Computed values

With PBEsol, we obtain for C15 lanthanum dialuminide an E$_{form}$ of -0.5 eV per atom. Experimentally, it has a formation enthalpy of -150.62 kJ/mol (298 K).

Calculations on orthorhombic perovskite samarium scandium oxide with rev-vdW-DF2 yield a shear modulus of a randomly oriented polycrystal of 86.0 GPa, a polycrystalline elastic modulus E of 221 GPa, a polycrystalline Poisson's ratio ν of 0.284, an elastic stiffness constant C$_{11}$ of 301 GPa, an elastic stiffness constant C$_{12}$ of 116 GPa and an elastic stiffness constant C$_{13}$ of 128 GPa.

With SCAN, we obtain for C15 ZrMo2 in Fd-3m a cell volume per atom of 18 Å³ per atom. As measured, ZrMo2 (Fd-3m) has a volume of 18.15 Å³/atom (diffraction).

Calculations on TaCl$_3$ (tantalum(III) chloride) in C2/m, No. 12 with r²SCAN-L yield a unit cell dimension a of 6.200 Å, a b-axis lattice constant of 9.868 Å, a c of 6.572 Å and a β of 105.97 °.

Calculations on WOF$_4$ (tungsten(VI) oxytetrafluoride) in P$\bar{1}$, No. 2 with BEEF-vdW, with its ensemble's spread yield an E$_{form}$ of -2.7 eV per atom. Experimentally, WOF4 (monoclinic, C2/m) has a formation enthalpy of -1394.5 kJ/mol, or -2.4088 eV/atom (298 K).

With PBEsol, we obtain for filled skutterudite Fe$_4$P$_{12}$Pr an E$_{form}$ of -0.7 eV per atom.

With HSE06, we obtain for zinc-blende gallium monophosphide in F$\bar{4}$3m, No. 216 an E$_{form}$ of -0.5 eV per atom. In experiments on it, the formation enthalpy is -102 kJ/mol (cubic).

With RPBE, we obtain for RbTiO(AsO4) in Pna21 an E$_{form}$ of -2.0 eV per atom.

Calculations on MnNi in P4/mmm, No. 123 with BLYP yield a m$_{spin}$(Mn) of 3.14 μB and a m$_{spin}$(Ni) of 0.00 μB. Experimentally, MnNi (CuAu type, P4/mmm) has an ordered moment of 3.8 μB (for Mn, 0 K).

With LAK, we obtain for Sr2PbO4-type dicadmium stannate an E$_{form}$ of -1.6 eV per atom.

Calculations on AgIn$_3$K$_2$Se$_6$ in C2/c, No. 15 with HSEsol yield an E$_{form}$ of -0.9 eV per atom.

Calculations on chalcopyrite cadmium tin diphosphide in I$\bar{4}$2d, No. 122 with revPBE+D3 yield a theoretical energy gap of 0.6 eV. As measured, it has a band gap of 1.23 eV (77 K, direct, A transition, photoluminescence).

Calculations on macedonite (lead(II) titanate) with HSE06+D3 yield a theoretical minimum direct band gap of 3.45 eV.

Calculations on CsErZnSe3 in Cmcm with B3LYP yield a cell volume per atom of 32 Å³ per atom. Experimentally, it has a volume of 29.45 Å³/atom (153 K, diffraction).

With r²SCAN+D4, we obtain for cubic strontium titanium trioxide in Pm$\bar{3}$m, No. 221 (remark: without LO-TO splitting) a highest phonon wavenumber at q = 0 (without LO–TO splitting) of 541 cm-1. Measurements on it find a highest zone-centre phonon of 544 cm⁻¹ (cubic perovskite, single crystal, 300 K, infrared ellipsometry).

With r²SCANh, we obtain for B$_6$Ca$_{10}$Ge$_{16}$O$_{51}$ in Pba2, No. 32 (on the r2SCAN structure) a theoretical minimum direct band gap of 4.77 eV.

With r2SCAN, we obtain for Rb(H2SeO3)(HSeO3) in P212121 a theoretical energy gap of 4.6 eV. In experiments on Rb(H2SeO3)(HSeO3) (P212121), the optical gap is 4.84 eV (single crystal, 293 K, optical absorption edge).

With LAK, we obtain for AlOCl (aluminum chloride oxide) in Pmmn, No. 59 a unit cell dimension a of 3.161 Å, a b-axis lattice constant of 3.618 Å and a c of 7.848 Å. Measurements on it find a = 3.61, b = 3.62, c = 7.67 Å (diffraction, on the paper's own axes).

With PBEsol, we obtain for anglesite (PbSO4) in Pnma a unit cell dimension a of 8.430 Å and a c of 6.963 Å. In experiments on PbSO4 (Pnma), a = 8.48 Å (synchrotron powder XRD, on the paper's own axes).

Calculations on antifluorite Mg2Ge in Fm-3m with AM05 yield an elastic stiffness constant C$_{33}$ of 112 GPa, an elastic stiffness constant C$_{44}$ of 43.6 GPa and an elastic stiffness constant C$_{66}$ of 43.6 GPa. Experimentally, Mg2Ge (Fm-3m) has a C44 of 46.5 GPa.

With r²SCAN+rVV10, we obtain for Ni$_3$V$_2$O$_8$ (nickel orthovanadate) in Cmce, No. 64 a unit cell dimension a of 5.852 Å, a b-axis lattice constant of 11.333 Å and a c of 8.162 Å. When Ni3V2O8 (Cmce) is measured, a = 5.927, b = 11.377, c = 8.233 Å (orthorhombic Kagome-staircase, 300 K, Cmca setting, powder XRD, on the paper's own axes).

With PBE0, we obtain for B1 lanthanum monosulphide an elastic stiffness constant C$_{33}$ of 204 GPa, an elastic stiffness constant C$_{44}$ of 24.6 GPa and an elastic stiffness constant C$_{66}$ of 24.6 GPa.

Calculations on Heusler Co$_2$GaTi with PBEsol yield an E$_{form}$ of -0.6 eV per atom. Experimentally, it has a formation enthalpy of -216.8 kJ/mol (powder, 298 K, high-temperature direct synthesis calorimetry).

Calculations on EuIr2Si2 in I4/mmm with revPBE yield an E$_{form}$ of -0.9 eV per atom.